Computed values

crystal, space group, case, functional, remark, result, experiment
CaO2, Pna21, -, HSE06+BSE, -, lowest direct exciton binding energy 3.046 eV; energy of the lowest optically active exciton 4.934 eV; 589 nm refractive index with excitonic contributions included 1.843, "CaO2 (tetragonal, I4/mmm): refractive index 1.895 (at 589 nm)"
SiSn, P6̄m2, at 0.5 GPa, SCAN0, doubtful: the cell may not be fully relaxed, calculated minimum direct band gap 1.510 eV, -
CoZn₃, I4/mmm, -, HSE, "doubtful: a missing or small moment may come from starting with too little spin, or none", volume 12.7 Å³/atom, -
MgHgTe₂, Cm, -, HSE, -, highest phonon frequency at q = 0 for the cell used in the calculation 256.4 cm-1, -
Ti₃Pt₃Ge₂Pb, I4̄m2, -, HSE, -, calculated minimum direct band gap 1.456 eV, -
Pb₂CdSnSe₄, R3̄m, -, rSCAN, doubtful: it includes the strain energy of another functional's geometry, heat of formation -0.59 eV atom⁻¹, -
RbNaMg₂As₂, P4mm, -, DFT-LDA, -, average electron effective mass 0.11 m_0, -
GaSe, Pnnm, -, HSE, -, calculated minimum direct band gap 2.243 eV, "GaSe (phase not stated): smallest direct gap 2.0 eV (single crystal, 298 K, E0 reflection peak at zone centre, same for both polarizations)"
ferroelectric LiNbO₃, R3c, at 12 GPa, GGA-PBEsol, -, volume 9.6 Å³/atom, "LiNbO3 (R3c) at ambient pressure: volume 10.63 Å³/atom (293 K, diffraction)"
Sr₃Ta₂O₈, R3̄m, lattice parameters set to Ba₃Ta₂O₈ values, GGA-PBEsol, -, lowest zone-center optical phonon frequency (negative if imaginary) -97.13 cm-1; mean electronic dielectric constant ε∞ 3.476; zero-frequency electronic refractive index (directional average) 1.865; birefringence n∥ − n⊥ relative to the optic axis 0.033, -
Ti6HfNb2In3, Cmmm, "+2.4% biaxial strain in the (001) plane, other dimensions held", GGA-PBEsol, -, calculated bandgap 0.00 eV, -
CaTe, Pm-3m, -, rVV10, -, volume 30.5 Å³/atom, CaTe (Fm-3m): volume 31.93 Å³/atom (diffraction)
HfSeTe, P-3m1, -, rVV10, -, lowest zone-center optical phonon frequency (negative if imaginary) 20.72 cm-1, -
Ta₃W₅, Im3̄m, -, PET-OMat-S (machine-learned potential), -, bulk modulus B 253 GPa, -
ScIn2AlN4, Pmm2, -, GGA-PBEsol, -, harmonic average of the effective mass of holes over crystal directions 0.520 m_0, -
HgHfPd, P4/nmm, -, HSE, -, lowest zone-center optical phonon frequency (negative if imaginary) 54.64 cm-1, -
ZnSiO₃, R3c, -, PET-OMAD-S+D3(BJ) (machine-learned potential), -, arithmetic mean of the Voigt and Reuss shear moduli 149.9 GPa; Young's modulus (Voigt–Reuss–Hill average) 377.7 GPa; c11 521.9 GPa; c12 200.2 GPa; c13 135.3 GPa; c33 407.1 GPa, -
Cs₂TaOCl₅, I4mm, -, r²SCAN, -, harmonic average of the effective mass of holes over crystal directions 2.011 m_0, -
RbNa₂SbO₄, I4̄2m, +3% biaxial strain parallel to (001), GGA-PBEsol, -, strain energy per atom 7.314 meV atom⁻¹; average of the two in-plane principal stresses (tension taken as positive) 2.367 GPa, -
BeTe, F4̄3m, +1.12% shear deformation between [110] and [001], HSE06+BSE, -, 589 nm refractive index with excitonic contributions included 2.999, unstrained BeTe (F-43m): refractive index 2.65 (at 589 nm)
Cu₄TiTe₄, I4̄2m, -, PET-OMAD-S (machine-learned potential), -, arithmetic mean of the Voigt and Reuss shear moduli 23.71 GPa; Young's modulus (Voigt–Reuss–Hill average) 62.72 GPa; c11 78.87 GPa; c12 44.47 GPa; c13 49.00 GPa; c33 90.55 GPa, -
LiAgSc2Se3Te, P1, -, GGA-PBEsol, -, bulk modulus B 38 GPa, -
Ca₃GeF₂, Cmcm, lattice parameters set to Ca₃SnF₂ values, GGA-PBEsol, doubtful, mean electronic dielectric constant ε∞ 11.69; zero-frequency electronic refractive index (directional average) 3.419, -
Sn₂Ge₂SSe₃, Pm, +3% biaxial strain parallel to (001), r2SCAN+rVV10, -, strain energy per atom 10.38 meV atom⁻¹; average of the two in-plane principal stresses (tension taken as positive) 2.079 GPa, -